{"formula": "Os3W2Hf2", "sg": "I4/mmm", "xc": "r²SCAN", "mean atomic volume [Å3/atom]": 16.4}
{"formula": "GaCo2MnTi2", "sg": "R-3m", "xc": "r²SCAN", "mean atomic volume [Å3/atom]": 13.5}
{"formula": "rubidium cobalt trichloride", "sg": "Pm-3m", "xc": "HSE", "mean atomic volume [Å3/atom]": 24.4}
{"formula": "Zn2AuPt2Cr", "sg": "P4mm", "xc": "GGA-PBE", "mean atomic volume [Å3/atom]": 15.1}
{"formula": "PtCuKCl6", "sg": "R3", "xc": "r2SCAN+rVV10", "mean atomic volume [Å3/atom]": 23.2}
{"formula": "bismuth(III) fluoride", "sg": "Cmcm", "xc": "r²SCAN", "mean atomic volume [Å3/atom]": 13.8, "lab value": "BiF3 (Fm-3m): volume 12.09 Å³/atom (295 K, diffraction)"}
{"formula": "ZnBa2N2", "sg": "I4/mmm", "xc": "HSE", "mean atomic volume [Å3/atom]": 22.5, "lab value": "volume 22.51 Å³/atom (diffraction)"}
{"formula": "FeTlO2", "sg": "R32", "xc": "r2SCAN+U", "mean atomic volume [Å3/atom]": 16.1}
{"formula": "HfMgN2", "sg": "R-3m", "xc": "r²SCAN", "mean atomic volume [Å3/atom]": 11.2}
{"formula": "FeMnCaGe2", "sg": "Cmme", "xc": "r²SCAN", "mean atomic volume [Å3/atom]": 18.3}
{"formula": "Sr6NiCdSn", "sg": "Immm", "xc": "r²SCAN", "mean atomic volume [Å3/atom]": 37.1}
{"formula": "NH4PCl4", "sg": "P-1", "xc": "r2SCAN+D4", "mean atomic volume [Å3/atom]": 17.9}
{"formula": "TlI7", "sg": "Pbam", "xc": "r2SCAN+rVV10", "mean atomic volume [Å3/atom]": 40.9}
{"formula": "β-NaC2N3", "xc": "r2SCAN+rVV10", "mean atomic volume [Å3/atom]": 13.6, "lab value": "NaC2N3 (P21/c): volume 12.49 Å³/atom (295 K, diffraction)"}
{"formula": "FeReP", "sg": "P-62m", "case": "spin-restricted", "xc": "r²SCAN", "mean atomic volume [Å3/atom]": 11.7}
{"formula": "FeMnCuO4", "sg": "Imma", "xc": "r²SCAN", "mean atomic volume [Å3/atom]": 10.6}
{"formula": "cadmium phosphorus triselenide", "sg": "R-3", "xc": "r2SCAN+rVV10", "mean atomic volume [Å3/atom]": 24.8}
{"formula": "Be7Se4S3", "sg": "C2", "xc": "HSEsol", "mean atomic volume [Å3/atom]": 15.6}
{"formula": "NaGeP", "sg": "P63mc", "xc": "rev-vdW-DF2", "mean atomic volume [Å3/atom]": 21.8}
{"formula": "ReLiF5", "sg": "P-1", "xc": "r²SCAN", "mean atomic volume [Å3/atom]": 11.8}
{"formula": "Rh5Ni2Li7B4", "sg": "C2/m", "xc": "r²SCAN", "mean atomic volume [Å3/atom]": 11.8}
{"formula": "AlNi4Si", "sg": "P2_1/m", "xc": "r²SCAN", "mean atomic volume [Å3/atom]": 10.9}
{"formula": "Si2O3F2", "sg": "I2_13", "xc": "GGA-PBE", "mean atomic volume [Å3/atom]": 22.9}
{"formula": "AuCuI2", "sg": "C2/m", "xc": "r2SCAN+rVV10", "mean atomic volume [Å3/atom]": 29.0}
{"formula": "RbIrF6", "sg": "R-3m", "xc": "r²SCAN", "mean atomic volume [Å3/atom]": 16.4}
{"formula": "W2FeO6", "sg": "P4_2/mnm", "xc": "r²SCAN", "mean atomic volume [Å3/atom]": 10.9}
{"formula": "HfRb2OF4", "sg": "P4/mmm", "xc": "r²SCAN", "mean atomic volume [Å3/atom]": 20.2}
{"formula": "GaNiHf", "sg": "P6_3/mmc", "case": "spin-restricted", "xc": "r²SCAN", "mean atomic volume [Å3/atom]": 15.4}
{"formula": "Pb2AgNaF6", "sg": "R3", "xc": "r2SCAN+rVV10", "mean atomic volume [Å3/atom]": 15.4}
{"formula": "YbLu2Te4", "sg": "P2/m", "xc": "r2SCAN+rVV10", "mean atomic volume [Å3/atom]": 32.1}
{"formula": "KLaTi2O6", "sg": "P4/mmm", "xc": "r2SCAN+U", "mean atomic volume [Å3/atom]": 12.0}
{"formula": "V2Sr3Li4N6", "sg": "C2/m", "xc": "r2SCAN+rVV10", "mean atomic volume [Å3/atom]": 13.0}